Simulation summary

Compound, Symmetry, System, Method, Remark, Computed energy gap [eV], measured
Cu3Mg(OH)6Cl2, P-3m1, -, B3LYP, -, 3.61, -
rock-salt ZrC, Fm-3m, -, vdW-DF-cx, -, 0.00, -
brucite Mg(OH)2, P-3m1, -, PBE0, -, 6.92, -
orthorhombic potassium gallium tin selenide (KGaSnSe4), I222, -, r²SCANh, -, 2.75, "KGaSnSe4 (γ, cubic, Pa-3): band gap = 2.1 eV"
IrSe2, Pnma, -, r²SCANh, -, 0.75, "optical gap = 1.0 eV (298 K, approximate)"
monoclinic copper phosphide (CuP2), P2_1/c, structure relaxed at the r²SCAN level, HSE06, -, 1.53, band gap = 1.51 eV (optical absorption edge at room temperature)
CdCl2-type CoCl2, R-3m, on the r2SCAN+U+rVV10 structure, HISS, -, 5.32, "optical gap = 3.35 eV (single crystal, charge-transfer absorption edge)"
β-LiGaO2, -, structure relaxed at the r²SCAN level, r²SCANh, -, 4.85, band gap = 5.2 eV
cubic perovskite TlMnCl3, Pm-3m, -, PBE0, -, 5.73, -
rock-salt ScN, Fm-3m, -, AM05, -, 0.00, "band gap = 1.2 eV (rock salt, ARPES)"
rock-salt EuTe, Fm-3m, -, "r²SCAN, corrected for spin-orbit coupling", -, 0.00, "band gap = 2.0 eV (4f-5d, optical spectroscopy)"
orthorhombic Sm4GaSbS9, Aea2, structure relaxed at the r²SCAN level, HSE06, 4f levels left out, 3.05, band gap = 2.23 eV (orthorhombic)